Computed values

crystal & space group & system & theory & remark & result & experiment \\
\hline
CdHgSeTe & P4/nmm & - & DFT (LDA) & doubtful: it includes the strain energy of another functional's geometry & enthalpy of formation -0.22 eV/atom & - \\
MnAl2B2 & P4/mbm & - & DFT (r2SCAN) & - & bulk elastic modulus 173 GPa & - \\
W2Mo2P5As3 & Cm, #8 & - & DFT (r2SCAN) & - & calculated band gap 0.00 eV & - \\
In4AlPAs4 & Imm2, #44 & - & DFT (r2SCAN) & - & cell length a 4.217 Å; lattice constant b 21.19 Å; unit-cell parameter c 5.965 Å; ρ 5.090 g/cm³; mean nearest-neighbour (NN) spacing 2.545 Å & - \\
C8H26B2N4 & P-1, #2 & - & r2SCAN+rVV10 & - & calculated band gap 4.20 eV & - \\
C7H4NiO2S7 & C2/c, #15 & P = 4 GPa & optB88-vdW+U & doubtful: the gap is so narrow that the bands may be inverted & hole effective mass (harmonic mean over directions) 3.085 m_0 & - \\
Pd4Tl3 & R-3 & - & PBEsol+DMFT & - & largest screened d-shell local moment in the paramagnetic phase 0.008 μ_B; max. d-shell μ_inst 0.638 μ_B; mass enhancement m*/m 1.002 & - \\
TaNi2Al5 & I4/mmm, #139 & - & DFT-PBEsol & - & minimum optical phonon frequency ω_min at the Γ point (imaginary modes negative) 127.1 cm^-1 & - \\
K2MnF5 & P4/mmm, #123 & - & hybrid DFT (HSE06) & not the ground state & net magnetization 0.50 μ_B/atom & - \\
Sn4PbGe3Se2Te6 & Pm, #6 & - & HSE12s & - & calculated min. direct gap 0.385 eV & - \\
NbSn2S2Se4 & P3m1, #156 & (0001) in-plane biaxial strain of +2.4%, no out-of-plane cell relaxation & SCAN+rVV10 & - & density of states N(E) averaged over approximately EF ± 0.2 eV 0.641 states/eV per atom; energy relative to the unstrained structure 14.79 meV/atom; ⟨σ∥⟩ (tension positive) 3.802 GPa & - \\
FeRuAg2O8 & I-4, #82 & - & N12 & - & net magnetization 0.13 μ_B/atom & - \\
MgSnP2O8 & C2/m & +0.5% biaxial strain in the (010) plane & DFT-PBEsol & - & average volume per atom 11.5 Å³/atom & - \\
Zr3S3Se2Te & P3m1, #156 & - & rev-vdW-DF2 & - & density of states N(E) averaged over approximately EF ± 0.2 eV 0.217 states/eV per atom & - \\
PtSSe & R3m, #160 & R3m chemical order, 12% hetero-pairs & r2SCAN+D3(BJ) & - & calculated band gap 0.49 eV & - \\
CuAsN2 & P1, #1 & - & DFT (r2SCAN) & - & calculated band gap 0.00 eV & - \\
PbCdSe2 & P4/mmm, #123 & - & DFT (LDA) & doubtful: it includes the strain energy of another functional's geometry & enthalpy of formation -0.41 eV/atom & - \\
CTe2 & Pbcn, #60 & biaxial ε∥ = -0.8%, (001) plane & rVV10 & doubtful & electron effective mass m* 0.56 m_0 & - \\
Ga5N2PSb2 & R3m, #160 & P = 5 GPa & DFT (r2SCAN) & - & cell length a 3.696 Å; unit-cell parameter c 46.97 Å; ρ 5.836 g/cm³; mean nearest-neighbour (NN) spacing 2.169 Å; minimum first-shell coordination distance d_min of P 2.287 Å; d_max from P to its first coordination shell 2.291 Å & - \\
MgHg3Se3Te & P3m1 & +3% biaxial strain in the (11-20) plane & DFT-PBEsol & - & average volume per atom 30.5 Å³/atom & - \\
Ga3Al3P4N2 & P3m1, #156 & biaxial ε∥ = -3.6%, (11-20) plane & PBE0 & - & calculated band gap 1.37 eV & - \\
Y2NiPdGa & Imm2, #44 & same cell size and shape as Y2NiPdSi & v2-sregTM & doubtful: the average over energy may be far from the value at the Fermi level itself, and can even change the other way & density of states N(E) averaged over approximately EF ± 0.2 eV 0.770 states/eV per atom & - \\
4H-Ge & P63/mmc & +3% uniaxial strain along [0001] & GFN1-xTB (tight binding) & - & average volume per atom 24.7 Å³/atom & unstrained Ge (Fd-3m): volume = 22.64 Å³/atom (298 K, diffraction) \\
V5MnSi2 & P-4m2, #115 & - & DFT-PBEsol & - & density of states N(E) averaged over approximately EF ± 0.2 eV 0.698 states/eV per atom & - \\
Na3TeF & Pm-3m, #221 & biaxial ε∥ = +0.5%, (001) plane & revTPSS & - & electron effective mass m* 0.24 m_0 & - \\
LaAu2InO4 & C2/m, #12 & - & DFT-PBEsol & - & electron effective mass m* 0.43 m_0 & - \\
Ba3SrNi2Sb2O12 & P-4m2 & - & DFT-PBEsol & - & enthalpy of formation -1.92 eV/atom & - \\
CoNi3GeSi3 & Pm, #6 & same cell size and shape as CoPt3GeSi3 & DFT (r2SCAN) & - & density of states N(E) averaged over approximately EF ± 0.2 eV 0.386 states/eV per atom & - \\
WCu7 & Fm-3m, #225 & - & DFT-PBEsol & - & average volume per atom 12.1 Å³/atom & - \\
Ni4In3Sn2Sb & P3m1, #156 & - & revTPSS & doubtful: it includes the strain energy of another functional's geometry & enthalpy of formation -0.18 eV/atom & - \\
tetragonal AgGaS2 & - & - & SCAN & - & average volume per atom 21.6 Å³/atom & volume = 21.30 Å³/atom (diffraction) \\
D022 TaPd3 & I4/mmm, #139 & biaxial ε∥ = -0.5%, (110) plane & PBEsol+DMFT & - & largest screened d-shell local moment in the paramagnetic phase 0.015 μ_B; max. d-shell μ_inst 0.772 μ_B; mass enhancement m*/m 1.014 & - \\